Computed values

compound; space group; case; lab value; functional; remark; result
LiAlTe2; No. 166; -; -; optB88-vdW; -; bulk modulus 37 GPa
η-Zr4Ru2N; -; under 4 GPa; -; GGA-PBEsol; -; volume 16.1 Å³ per atom
cubic HfO2; No. 225; -; a = 5.08 Å (cubic fluorite), density = 10.3 g/cm³ (fluorite, high-temperature phase); r²SCAN; -; "lattice constant a 5.034 Å; density 10.96 g/cm³; mean distance to the nearest neighbour 2.180 Å"
cubic CsTlCl3; No. 225; under uniaxial strain of -1.5% in the [111] direction; -; SevenNet-0 (machine-learned potential); -; volume 36.1 Å³ per atom
ordered FeGe0.5Si0.5; No. 187; (0001)-plane biaxial strain: +1%; -; GGA-PBE; -; "density of states within about 0.4 eV of the Fermi level 0.810 states/eV per atom; spin polarisation near the Fermi level -58.81 %; largest spin moment on one atom 1.193 μB"
Ag4PdCoSn2; No. 6; -; -; PW91; -; net magnetic moment 0.14 μB per atom
Mg5S2Se2Te; No. 107; -; -; PET-MAD-S 1.6 (machine-learned potential); -; formation energy -1.42 eV per atom
CeNiPdAl3; No. 194; -; -; GGA-PBE; -; density of states within about 0.4 eV of the Fermi level 1.234 states/eV per atom
Mo2SSe2Te; No. 156; under uniaxial strain of -0.75% in the [0001] direction; -; LDA; -; theoretical smallest direct gap 0.841 eV
GaAlO3; R32; +1% biaxial strain in the (0001) plane; -; LDA; -; "energy relative to the unstrained cell 3.038 meV/atom; mean in-plane stress, positive in tension 5.327 GPa"
ordered W0.5Mo0.5Se2; -; two-dimensional crystal, biaxial strain ε∥ = +2%; -; GFN1-xTB (tight binding); -; mean electron effective mass 0.52 electron masses
Rh3Si2Se2; No. 166; -; -; GGA-PBE; -; density of states within about 0.2 eV of the Fermi level 0.410 states/eV per atom
rhombohedral BaTiO3; -; -; highest zone-centre phonon = 522 cm⁻¹ (single crystal, Raman scattering); GGA-PBEsol; without LO-TO splitting; highest zone-center phonon frequency 518 cm⁻¹
ReSSe; -; two-dimensional crystal; -; LDA; -; density of states within about 0.2 eV of the Fermi level 0.510 states/eV per atom
InGa2AlSb4; No. 25; -; -; r²SCAN; -; formation energy -0.23 eV per atom
MnFeNi2; No. 12; under uniaxial strain of +1% in the [100] direction; -; AM05; not the ground state; net magnetic moment 1.42 μB per atom
TaV2NbSi4; Pmmm; -; -; GGA-PBEsol; -; volume 14.1 Å³ per atom
Bh CoPt; No. 187; under 8 GPa; CoPt (P4/mmm): ordered moment = 1.7 μB (for Co, on a powder); GGA-PBEsol; -; "density of states within about 0.2 eV of the Fermi level 0.975 states/eV per atom; mean Fermi velocity 3.745 10⁵ m/s; spin polarisation near the Fermi level -62.90 %; largest spin moment on one atom 1.860 μB"
InCu7O4; C2/m; +0.5% uniaxial strain along [001]; -; LDA; -; mean electron effective mass 0.21 electron masses
LaAgZn; No. 187; under uniaxial strain of -1% in the [11-20] direction; -; RPBE; -; "density of states within about 0.2 eV of the Fermi level 0.812 states/eV per atom; energy relative to the unstrained cell 0.464 meV/atom; uniaxial stress, positive in tension -0.557 GPa"
Co2Pt3Ni3; No. 47; -; -; MACE-MPA-0 (machine-learned potential); -; bulk modulus 222 GPa
SrCa2F6; No. 164; -; -; SevenNet-l3i5 (machine-learned potential); -; "elastic constant C44 40.07 GPa; Poisson's ratio (Hill average) 0.308; longitudinal speed of sound in a polycrystal 5.878 km/s; transverse speed of sound in a polycrystal 3.095 km/s; elastic Debye temperature 418.8 K"
In2GaSb3; No. 156; -; -; MACE-MPA-0 (machine-learned potential); without LO-TO splitting; highest zone-center phonon frequency 191 cm⁻¹
CoPd; Pmmn; +1.5% biaxial strain in the (010) plane; -; PET-OMat-S (machine-learned potential); -; volume 13.4 Å³ per atom